orthorhombic nickel germanide, biaxially strained by -1.6% in the (100) plane by PBEsol => V/N 13 Å^3/atom; vs expt.: unstrained NiGe (Pnma): volume = 13.40 Å³/atom (diffraction)
FeNiAsCl in Pmm2 by PBEsol (remark: not the ground state) => density of states within about 0.2 eV of the Fermi energy 0.975 states/eV per atom, average vF 1.634 10⁵ m/s, spin polarisation near the Fermi level -37.98 %, maximum spin magnetic moment on a single atom 2.445 Bohr magnetons
W₃Re in Immm by EAM (force field) (remark: without LO-TO splitting) => highest phonon wavenumber at q = 0 (without LO–TO splitting) 199 cm⁻¹
indium monosulfide (InS) in C2/m by PET-MAD-S 1.6+D3(BJ) (machine-learned potential) (remark: without LO-TO splitting) => highest phonon wavenumber at q = 0 (without LO–TO splitting) 305 cm⁻¹; vs expt.: InS (Pnnm): highest zone-centre phonon = 317.6 cm⁻¹ (single crystal, 300 K, Raman scattering)
B1 cesium fluoride by PBEsol => V/N 26 Å^3/atom; vs expt.: volume = 27.11 Å³/atom (diffraction)
ReSSe in P6₃mc by optB88-vdW (remark: without LO-TO splitting) => highest phonon wavenumber at q = 0 (without LO–TO splitting) 351 cm⁻¹
TlSbO2 in P4mm, -1.5% biaxial strain in the (001) plane by MACE-MPA-0+D3(BJ) (machine-learned potential) (remark: doubtful: it relaxed to a cell whose proportions differ from the given one's by over 8%) => V/N 20 Å^3/atom
Ir3Ge7 in Im-3m by r2SCAN => unit-cell parameter a 8.708 Å, theoretical density 10.91 g cm⁻³, nearest-neighbor distance averaged over all atoms 2.538 Å, shortest Ge–neighbor distance in the first coordination shell 2.494 Å, distance from germanium to the furthest atom in its first coordination sphere 2.587 Å; vs expt.: a = 8.735 Å (D8f)
CaReH₉ in P6₃/mmc by PBEsol => CBM effective mass 1.59 m_0
Mn₃OsSi₃ in Pnma by PBE => enthalpy of formation -0.1 eV per atom
W₂MoSi₄Ge₂ in C2, biaxially strained by -3.6% in the (001) plane by PET-OMAD-S (machine-learned potential) => energy relative to the unstrained structure 46.77 meV atom⁻¹, average of the two in-plane principal stresses (tension taken as positive) -16.64 GPa
beta-MoSi2 in P6222, +2.4% uniaxial strain along [1-100] by HSEsol => calculated band gap 0.5 eV
copper antimony diselenide (CuSbSe₂) in R3m, under an applied pressure of 0.5 GPa by PBE => volumetric strain -1.549 %
Pt3Fe in Pm-3m, on the lattice of Ni3Fe by LAK => density of states within about 0.2 eV of the Fermi energy 0.648 states/eV per atom, average vF 4.939 10⁵ m/s, spin polarisation near the Fermi level -36.15 %, maximum spin magnetic moment on a single atom 3.240 Bohr magnetons; vs expt.: unstrained Pt3Fe (Cu3Au type, Pm-3m): ordered moment = 3.3 μB (for Fe, atomically ordered, neutron diffraction)
Hf₂ZrS₂Se₄, 2D sheet, uniaxial ΔL/L0 = +0.75% along the in-plane direction orthogonal to a shortest lattice vector by r2SCAN (remark: doubtful) => valence band maximum below the vacuum level 6.1 eV
InAl₂AsSb₂ in Cm by LDA => minimum optical phonon frequency ω_min at the Γ point (imaginary modes negative) 51.29 cm⁻¹